Simulation summary

An atomically thin sheet of YOCl (yttrium oxychloride) (cell parameters taken from BiOCl) was studied in r²SCAN, where its theoretical minimum direct energy gap equals 5.718 eV.

epsilon-molybdenum(VI) oxide (under uniaxial strain of -0.8% in the [010] direction) was studied in HSE06@PBE, where its theoretical minimum direct energy gap equals 4.399 eV. In the lab, MoO3 (orthorhombic alpha-MoO3, Pnma) shows a smallest direct gap of 3.2 eV (nanostructure, diffuse reflectance spectroscopy).

Within PBE0, SiC (silicon carbide) (space group P3m1, no. 156) is found to have a theoretical minimum direct energy gap of 4.674 eV. Experiment gives SiC (cubic, F-43m) a smallest direct gap of 6.0 eV (300 K).

Within RPBE, Sb₂Si₂O₇ (space group Fd3̄m, no. 227) is found to have a theoretical minimum direct energy gap of 2.640 eV.